{"formula": "InF3", "sg": "Cmcm, #63", "xc": "r2SCAN meta-GGA", "electronic part of the relative permittivity at the r²SCAN level": 1.99}
{"formula": "AlCd2AgS4", "sg": "Pmn2_1, #31", "xc": "HSE06 hybrid DFT", "formation enthalpy [eV atom⁻¹]": -0.84}
{"formula": "VZrO4", "sg": "P2/c, #13", "xc": "HSE06 hybrid DFT", "maximum on-site magnetic moment [μ_B]": 0.76, "saturation magnetization [T]": 0.00, "magnetic energy difference ΔE = E_other − E_FM (lowest-energy other order) [meV per magnetic atom]": -2}
{"formula": "PSBr", "sg": "P2_1/c, #14", "xc": "r2SCAN+rVV10", "average volume per atom [Å³/atom]": 26.1}
{"formula": "Rb2Ga2B2P4O16(OH)2", "sg": "P1", "xc": "r2SCAN meta-GGA", "average volume per atom [Å³/atom]": 11.5, "experiment": "Rb2Ga2B2P4O16(OH)2 (P21/c): volume = 12.10 Å³/atom (295 K, diffraction)"}
{"formula": "Bi8Pd3La4 (113) surface", "sg": "P-4m2, #115", "xc": "r2SCAN+rVV10", "specific surface energy [J/m²]": 0.92}
{"formula": "AcIr2Ga2", "sg": "P4/nmm", "xc": "r2SCAN meta-GGA", "calculated density [g/cm³]": 12.67, "ΔE vs. competing phases [meV atom⁻¹]": 14, "cohesive energy [eV atom⁻¹]": 5.48, "electronic density of states at the Fermi level N(E_F) [per eV per atom]": 0.38}
{"formula": "defect chalcopyrite Al2ZnTe4", "xc": "HSE06 hybrid DFT", "calculated band gap E_g [eV]": 2.45}